First-principles data

We ran DFT-LDA on MgLaScCd in F-43m (-1% uniaxial strain along [100]) and found that its atomic volume is 25.0 Å³/atom.

We ran DFT (PBEsol) on orthorhombic BTO (under +3.38% shear between [100] and [001]) and found that its lowest Γ-point phonon frequency excluding acoustic modes (imaginary reported as negative) is 157.0 cm⁻¹, its mean electronic dielectric constant ε∞ is 5.954 and its n∞ (orientational average) is 2.440. When unstrained BaTiO3 (orthorhombic, Amm2) is measured, the refractive index is 2.395 (at 589 nm, least principal value). When unstrained BaTiO3 (tetragonal perovskite, P4mm) is measured, the electronic permittivity is 5.3 (single crystal, ellipsometry).

We ran hybrid DFT (HSE06) on Ti2Ru3In in P4/mmm and found that its density of states within about 0.2 eV of the Fermi energy is 0.365 states/eV per atom.

When BrClI2Se2 in P1 is calculated with HSE06+D3(BJ), the largest normal-mode wavenumber at the simulation cell's Brillouin-zone center is 373.7 cm⁻¹ and the excess enthalpy over a mechanical mixture of P1 SeICl and P1 SeIBr is -0.991 meV/atom.

When epsilon1-Cu3Ge in Pmmn is calculated with DFT (r2SCAN), the atomic volume is 12.4 Å³/atom.

We ran SOGGA11 on ZrTi2Co6Ge3 in Immm and found that its magnetic moment is 0.50 μ_B/atom.

We ran DFT (r2SCAN) on CuGeS4Y in I-4 (remark: doubtful: it relaxed to a cell whose proportions differ from the given one's by over 8%) and found that its c11 is 74.76 GPa, its c12 is 29.83 GPa, its c13 is 21.91 GPa, its c33 is 17.02 GPa and its c44 is 16.21 GPa.

We ran DFT (r2SCAN) on hcp hafnium (-1% equibiaxial strain in (10-10)) and found that its cell parameter along the c axis is 4.989 Å, its calculated density is 13.44 g/cm3, its average nearest-neighbour interatomic distance is 3.097 Å, its shortest bond length from Hf to its first coordination sphere is 3.097 Å, its longest Hf bond length in the first coordination shell is 3.208 Å and its out-of-plane strain normal to (10-10) is 0.722 %. As measured, unstrained Hf (hcp, P63/mmc) has a density of 13.3 g/cm³ (298 K). As measured, unstrained Hf (hexagonal, P63/mmc) has a = 3.2, c = 5.06 Å.

When lutetium in P6_3/mmc (+1% equibiaxial strain in (11-20)) is calculated with hybrid DFT (HSE06), the atomic volume is 30.9 Å³/atom. Measurements on unstrained Lu (P63/mmc) find a volume of 29.50 Å³/atom (diffraction).

When As5Ga4In2P in P3m1 is calculated with SevenNet-l3i5+D3(BJ) (machine-learned potential), the ΔHf is -0.25 eV/atom.

We ran vdW-DF3-opt1 on the calcium aluminum fluoride CaAlF6 in Fm-3m and found that its calculated band gap is 0.00 eV.

When the vanadium zinc carbide V2Zn2C in R-3m is calculated with optB86b-vdW, the ΔHf is -0.29 eV/atom.

We ran DFT (PBEsol) on AsBi3Tl4 in P-43m (remark: without LO-TO splitting) and found that its highest phonon wavenumber at q = 0 (without LO–TO splitting) is 157 cm⁻¹.

We ran hybrid DFT (HSE06) on MgYNi2Bi2 intermetallic in P-3m1 and found that its atomic volume is 20.0 Å³/atom.

We ran hybrid DFT (HSE06) on Sc2ZrIn in P4/mmm (+2% biaxial strain in the (001) plane) and found that its atomic volume is 23.5 Å³/atom.

When the cadmium mercury telluride Cd6HgTe7 in R3m is calculated with hybrid DFT (HSE06), the calculated band gap is 1.08 eV.